Calculated properties

compound; symmetry; system; measured; functional; remark; result
K(HF)(H2PO4); P21/c; -; -; r²SCAN; -; bulk modulus K 22 GPa
D019 SnTi3; -; spin-paired calculation; -; r²SCAN; -; ΔHf -0.32 eV atom⁻¹
SnZnAg2Se2S2; C2; -; -; HSE06; -; theoretical bandgap 1.03 eV
calcium magnesium silicide (CaMgSi); Pnma; (101) slab; -; r²SCAN; -; surface formation energy 0.91 J m⁻²
Os17Zr54; Immm; (101) slab; -; r²SCAN; -; surface formation energy 1.89 J m⁻²
HgBiSb; P3m1; (0001) surface; -; r²SCAN; -; surface formation energy 0.22 J m⁻²
Bi4TlNa; Cmcm; (151) slab; -; r²SCAN+rVV10; perhaps lowered by a distortion; surface formation energy 0.39 J m⁻²
NiZrB2O6; R-3; -; -; r²SCAN+U; -; "volumetric mass density 4.55 g/cm^3; energy above the convex hull of competing phases 13 meV/atom"
CrTa2B2; P4/mbm; -; -; r²SCAN; -; ΔHf -0.73 eV atom⁻¹
Nd4PdO7; P-1; (1-20) surface; -; r²SCAN; -; surface formation energy 1.03 J m⁻²
PdZrSi; Pnma; -; -; PBEsol; -; "volumetric mass density 7.78 g/cm^3; energy above the convex hull of competing phases -114 meV/atom; electronic DOS g(EF) 0.09 per eV per atom"
PtAsS; Pbcn; -; -; HSE06+D3; -; net spin moment 0.00 Bohr magnetons per atom
TaLaN3; Imma; -; -; r²SCAN; -; "maximum local magnetic moment 0.32 μB; spontaneous magnetization 0.17 T; magnitude of the spin polarization at the Fermi level 84 %; FM stabilisation energy against the most favourable competing order 12 meV per magnetic atom"
BeTaB; P-6m2; (10-11) slab; -; the study of adsorption in BEEF-vdW (on RPBE's structures); -; BEEF-vdW error estimate for E_ads(O) 0.31 eV
BiP5; P21/m; -; -; r²SCAN+rVV10; -; ΔHf 0.04 eV atom⁻¹
Hf2Ba3O7; I4/mmm; -; -; r²SCAN; -; "position of the hole polaron level relative to the valence band edge 1.46 eV; self-trapped hole (STH) binding energy 0.48 eV; depth of the self-trapped hole level on O 1.46 eV"
TaMgLaCaO6; P21; -; -; r²SCAN+rVV10; -; "shear modulus 85 GPa; Young's modulus E 216 GPa"
Al2CaSi2; P-3m1; -; -; r²SCAN; -; ΔHf -0.36 eV atom⁻¹
silver perrhenate scheelite; -; -; -; HSE06; -; net spin moment 0.00 Bohr magnetons per atom
Pd2NiTe2; P63/mmc; -; -; r²SCAN+rVV10; -; V/N 21.3 Å^3/atom
Al4GeC4; P63mc; -; -; HSE06; -; "theoretical Eg (direct) 2.44 eV; theoretical Eg (with SOC) 1.62 eV"
CrPd5PtTe2; I4mm; (001) surface; -; r²SCAN; -; non-dissociative H2S adsorption energy with the r2SCAN functional -0.44 eV
β-magnesium molybdate; C2/m; start: r²SCAN; band gap = 4.97 eV (single crystal, optical absorption edge); G0W0@r²SCAN; -; "minimum direct G0W0 band gap (r2SCAN starting point) 6.55 eV; offset of the smallest direct gap above the band gap in G0W0 starting from r2SCAN 0.04 eV"
Ni4CuLa5Sr5O20; P1; Zn at an interstitial site; -; r²SCAN; -; "binding energy Eb of one inserted Zn atom -1.17 eV; voltage on addition of one Zn atom -0.59 V; volume occupied by a single inserted Zn atom 21.5 Å3; M_tot(host cell + one Zn atom) − M_tot(host cell) 2 μB"